Computed values

Calculations on Ga2Hg2Mn (Fmmm) (-3.6% biaxial strain in the (001) plane) with GGA-PBEsol (remark: not the ground state) yield a mean atomic volume of 18.8 Å^3/atom.
With GGA-PBEsol, we obtain for Cu3AsS4 (Pmn21) a mean atomic volume of 17.8 Å^3/atom. As measured, it has a volume of 18.27 Å³/atom (diffraction).
Calculations on rock-salt zinc monoxide with PBEsol+D3 yield a mean atomic volume of 9.5 Å^3/atom. Experiment gives ZnO (P63mc) a volume of 11.80 Å³/atom (diffraction).
With PET-MAD-S 1.6 (machine-learned potential), we obtain for HfS2 (hafnium(IV) sulfide) (Pa-3) a mean atomic volume of 20.6 Å^3/atom.
With DFT-LDA, we obtain for cubic sodium tetraselenophosphate a mean atomic volume of 22.4 Å^3/atom.
Calculations on Hf3Mo3C2N4 (P3m1) with PET-MAD-S 1.6 (machine-learned potential) yield a mean atomic volume of 11.2 Å^3/atom.
Calculations on MnSe (manganese monoselenide) (Pmc21) (-2% uniaxial strain along [100]) with DFT-LDA yield a mean atomic volume of 21.4 Å^3/atom. Experiment gives unstrained MnSe (P63mc) a volume of 24.70 Å³/atom (diffraction).
Calculations on trigonal elemental selenium (P3121) (+1% uniaxial strain along [11-20]) with MACE-MPA-0+D3(BJ) (machine-learned potential) yield a mean atomic volume of 28.8 Å^3/atom. Experimentally, unstrained Se (P3121) has a volume of 27.26 Å³/atom (diffraction).
Calculations on NbTi2Ge6 (C222) (-2% biaxial strain in the (010) plane) with r²SCAN yield a mean atomic volume of 15.4 Å^3/atom.
With PET-OMat-S (machine-learned potential), we obtain for ZrZn4GeSi2N8 (P1) a mean atomic volume of 11.7 Å^3/atom.
With PET-MAD-S 1.6 (machine-learned potential), we obtain for ordered In1.5Al0.5NSb (Pmm2) (-2.4% uniaxial strain along [010]) a mean atomic volume of 22.0 Å^3/atom.
With SevenNet-l3i5 (machine-learned potential), we obtain for K2S2O4ClF (Pm) (-1% uniaxial strain along [100]) a mean atomic volume of 21.7 Å^3/atom.
With GGA-PBEsol, we obtain for LaAs3O8 (Cm) a mean atomic volume of 12.6 Å^3/atom.
With GGA-PBE, we obtain for Hf2S (dihafnium sulfide) (P63/mmc) (-0.75% biaxial strain in the (11-20) plane) a mean atomic volume of 19.3 Å^3/atom.
Calculations on CdCuPb2O4 (P4/mmm) with r²SCAN yield a mean atomic volume of 16.4 Å^3/atom.
Calculations on MgZn2O3 (Cm) (-0.8% biaxial strain in the (001) plane) with DFT-LDA yield a mean atomic volume of 11.4 Å^3/atom.
With MACE-MPA-0 (machine-learned potential), we obtain for marcasite-type FeP2 (Pnnm) (+4.5% biaxial strain in the (001) plane) a mean atomic volume of 13.2 Å^3/atom.
With GGA-PBEsol, we obtain for TaNbAsP (Pmm2) a mean atomic volume of 16.3 Å^3/atom.
Calculations on Si5C3Ge2 (I-4m2) (+2.4% uniaxial strain along [001]) with PET-MAD-S 1.6 (machine-learned potential) yield a mean atomic volume of 13.9 Å^3/atom.
Calculations on Ag3Sb (P-6m2) (+1% biaxial strain in the (0001) plane) with PET-MAD-S 1.6 (machine-learned potential) yield a mean atomic volume of 20.3 Å^3/atom. As measured, unstrained Ag3Sb (Pmm2) has a volume of 18.93 Å³/atom (diffraction).
With Tersoff (force field), we obtain for ordered Ge0.75Si0.25 (P-4m2) (-3% biaxial strain in the (100) plane) a mean atomic volume of 21.0 Å^3/atom.
With r²SCAN, we obtain for WVC2 (P-6m2) a mean atomic volume of 11.4 Å^3/atom.
Calculations on Sn3N4 (tritin tetranitride) (P31c) with GGA-PBE yield a mean atomic volume of 17.4 Å^3/atom.
Calculations on A15 V3Ge (Pm-3n) (-3% biaxial strain in the (001) plane) with PET-OMat-S (machine-learned potential) yield a mean atomic volume of 13.1 Å^3/atom. In the lab, unstrained V3Ge (Pm-3n) shows a volume of 13.69 Å³/atom (diffraction).
With r²SCAN, we obtain for ordered Si0.625Ge0.375 (P-43m) a mean atomic volume of 21.0 Å^3/atom.
With rev-vdW-DF2, we obtain for Ge2TaAsTe5 (P3m1) a mean atomic volume of 27.1 Å^3/atom.
With r²SCAN, we obtain for TiSi2GeO8 (P-1) a mean atomic volume of 8.8 Å^3/atom.
Calculations on SiO2 (P6222) with GGA-PBE yield a mean atomic volume of 14.0 Å^3/atom. Measurements on SiO2 (P6222) find a volume of 13.23 Å³/atom (diffraction).
With PET-OMat-S (machine-learned potential), we obtain for NbTi3Si8 (Cm) a mean atomic volume of 14.6 Å^3/atom.
Calculations on CuAu-ordered GaP0.5As0.5 with DFT-LDA yield a mean atomic volume of 20.9 Å^3/atom.
Calculations on ordered SnSi1.5Ge0.5C2 (P3m1) with rev-vdW-DF2 yield a mean atomic volume of 14.6 Å^3/atom.
Calculations on InBiS2Te (Imm2) with r2SCAN+D4 yield a mean atomic volume of 33.8 Å^3/atom.